First-principles data

compound & space group & case & functional & result & experimental value \\
\hline
CuCl2 & P-3m1, No. 164 & - & PBEsol+D3(BJ) & density of states within about 0.2 eV of the Fermi energy 1.062 states/eV per atom; ⟨v_F⟩ 1.588 10⁵ m/s; spin polarisation in the vicinity of the Fermi level -93.68 %; largest local magnetic moment (spin contribution) 0.505 Bohr magnetons; relative energy E_rel (reference: P4/mmm structure) -222.2 meV atom⁻¹ & CuCl2 (monoclinic layered, C2/m): ordered moment 0.5 μB (for Cu, 2 K, neutron powder diffraction) \\
2H-TaS2 & - & - & r²SCAN+rVV10 & density of states within about 0.2 eV of the Fermi energy 0.725 states/eV per atom & - \\
Hf2Zr3N5 & R-3m & -3% biaxial strain in the (0001) plane & PBE & density of states within about 0.2 eV of the Fermi energy 0.327 states/eV per atom; strain energy 31.98 meV atom⁻¹; mean in-plane stress σ_∥ (positive = tensile) -14.56 GPa & - \\
IrRu & Pm-3m, No. 221 & - & LDA & density of states within about 0.2 eV of the Fermi energy 2.171 states/eV per atom; ⟨v_F⟩ 2.938 10⁵ m/s; largest local magnetic moment (spin contribution) 0.000 Bohr magnetons & - \\
Mn6GaSn & P-6m2 & - & PBEsol & density of states within about 0.2 eV of the Fermi energy 1.415 states/eV per atom; spin polarisation in the vicinity of the Fermi level 46.87 %; largest local magnetic moment (spin contribution) 1.437 Bohr magnetons & - \\
Ni5Zr & F-43m, No. 216 & - & LDA (VWN) & density of states within about 0.2 eV of the Fermi energy 1.096 states/eV per atom & - \\
MoZrTi2Si4 & Pm, No. 6 & - & RPBE & density of states within about 0.2 eV of the Fermi energy 0.563 states/eV per atom & - \\
AlB3N2P2 & P3m1, No. 156 & P = 0.5 GPa & LDA & density of states within about 0.2 eV of the Fermi energy 0.157 states/eV per atom & - \\